Task: estimate the PET-OMat-S (machine-learned potential) result for SrCo4P3 (P4/mmm).
Answer: shear modulus (Hill average) 66.40 GPa, Young's modulus (Hill average) 165.3 GPa, elastic constant C11 241.7 GPa, elastic constant C12 76.88 GPa, elastic constant C13 63.05 GPa and elastic constant C33 129.6 GPa

Task: estimate the HSE12s result for MoVNb2 (#123).
Answer: calculated band gap 0.00 eV

Q: What does PET-OMAD-S (machine-learned potential) give for CuNaI6 (#2)?
A: The formation energy is -0.50 eV per atom.

Task: estimate the HSE06+D3 result for N (Cmcm).
Answer: calculated band gap 9.56 eV
As measured, N2 (Pa-3) has an optical gap of 8.5 eV (film, 6 K, VUV absorption).

Q: What does rVV10 give for AlGa3Au2Ca2 (#8)?
A: The calculated band gap is 0.00 eV.

Task: estimate the DFT-PBEsol result for Co6RhMo (#123).
Answer: density 10.27 g/cm³, mean distance to the nearest neighbour 2.505 Å, lattice constant a 3.544 Å, lattice constant c 7.107 Å and mean distance from the Rh site to its 12 nearest neighbours 2.512 Å

Q: What does DFT-PBEsol give for Zn4LaBa3 (#123)?
A: The volume is 29.9 Å³ per atom.

Task: estimate the DFT-r2SCAN result for GaAl4Pt (#123).
Answer: density 5.845 g/cm³, mean distance to the nearest neighbour 2.551 Å, lattice constant a 4.201 Å, lattice constant c 6.001 Å and mean distance from the Ga site to its 8 nearest neighbours 2.629 Å

Q: What does DFT-r2SCAN give for MnGe4Se5 (I4) (remark: not the ground state)?
A: The formation energy is -0.29 eV per atom.

Q: What does DFT-r2SCAN give for CuTa3 (#65) (under 8 GPa)?
A: The calculated band gap is 0.00 eV.

Q: What does DFT (LDA) give for Ti3Pd3Si2Ge (P-6)?
A: The density of states within about 0.2 eV of the Fermi level is 0.539 states/eV per atom.

Task: estimate the DFT-r2SCAN result for GaHgMn4C2 (#187).
Answer: density 8.769 g/cm³, mean distance to the nearest neighbour 2.189 Å, lattice constant a 2.950 Å, lattice constant c 12.91 Å and mean distance from the Hg site to its 12 nearest neighbours 2.918 Å

Task: estimate the MACE-MPA-0 (machine-learned potential) result for Cu5Hg2Al (I4/mmm) (remark: without LO-TO splitting).
Answer: highest zone-center phonon 276 cm⁻¹

Q: What does OFR2 give for Pd6TiSc (#123) (-2% biaxial strain parallel to (001))?
A: The energy relative to the unstrained cell is 8.591 meV/atom and the mean in-plane stress, positive in tension is -5.014 GPa.

Q: What does DFT-r2SCAN give for Co4Zr3Si4 (#71) (-2.4% biaxial strain parallel to (001))?
A: The lattice constant a is 3.681 Å, the lattice constant b is 6.272 Å, the lattice constant c is 12.85 Å, the density is 6.961 g/cm³, the mean distance to the nearest neighbour is 2.406 Å and the shortest distance from Si to its first shell of neighbours is 2.286 Å.

Q: What does DFT-HSE06 give for GaCuPt2 (#123)?
A: The density of states within about 0.2 eV of the Fermi level is 0.168 states/eV per atom.